Calculated properties

trigonal BGaP₂ [P3m1], at 3 GPa by PBEsol → relative volume change -2.541 %
Pt2Si [I4/mmm], at 4 GPa by r2SCAN → resistivity–mean free path product in the basal plane 17.32 10⁻¹⁶ Ω m², ρ_0 × λ (∥ c) 6.202 10⁻¹⁶ Ω m²
trigonal AlGaInP₃ [P3m1] by PBEsol → a-axis lattice constant 3.952 angstrom, c lattice constant 9.725 angstrom, calculated density 3.844 g/cc, mean nearest-neighbour distance 2.387 angstrom
hexagonal beryllium [P6₃/mmc], at 3 GPa by PBEsol → atomic volume 7.7 Å³ per atom [expt.: Be (P63/mmc) at ambient pressure: volume = 8.11 Å³/atom (diffraction)]
tetragonal STeZn₂ [P-4m2] by PBEsol → stiffness matrix element C13 50.06 GPa, stiffness matrix element C33 84.27 GPa, stiffness matrix element C44 36.09 GPa, isotropic Poisson ratio (VRH) 0.306, longitudinal wave speed c_L in a polycrystal 4.383 km/s, isotropic aggregate V_S 2.316 km/s
tetragonal silica [I4₁/amd] by PBEsol → formation energy from the elements -2.74 eV per atom [expt.: SiO2 (α-quartz): formation enthalpy = -910.7 kJ/mol (298 K, assessed for consistency with phase equilibria)]
cubic cadmium selenide [F-43m] by PW91 → theoretical band gap 0.47 eV [expt.: band gap = 1.7 eV (zincblende, 300 K)]
SbAl3As4 [P-43m] by PET-MAD-S 1.6 (machine-learned potential) → formation energy from the elements -0.25 eV per atom